Computed values

Task: estimate the DFT-HSE06 result for Ca3MgO12 in C2.
Answer: calculated band gap 4.74 eV

Task: estimate the HSE06+D3 result for AsSeBr in P63mc.
Answer: calculated band gap 1.65 eV

Task: estimate the TASK result for C24H12 in P21/c.
Answer: calculated band gap 2.86 eV
Measurements on C24H12 (P21/c) find an optical gap of 2.8 eV (film, 100 nm, electron energy-loss spectroscopy).

Task: estimate the DFT-HSE06 result for Ruddlesden–Popper Sr3Ti2O7 in I4/mmm.
Answer: calculated band gap 3.43 eV
When it is measured, the band gap is 3.14 eV (powder, UV-visible diffuse reflectance).

Q: What does AM05 give for Pd in Fm-3m (under biaxial strain of -0.75% in the (111) plane)?
A: The calculated band gap is 0.00 eV.
As measured, unstrained Pd (Fm-3m) has a band gap of 0 eV (a metal, no gap).

Task: estimate the DFT-HSE06 result for RbNaBi2Ti4O12 in Amm2 (at the lattice parameters of KNaBi2Ti4O12).
Answer: calculated band gap 4.03 eV

Task: estimate the DFT-PBEsol result for B4SbAsP2 in Pm (+3% shear strain between [010] and [001]).
Answer: calculated band gap 0.22 eV

Q: What does DFT (LDA) give for Ba4Ga3Pb in Pmm2?
A: The calculated band gap is 0.00 eV.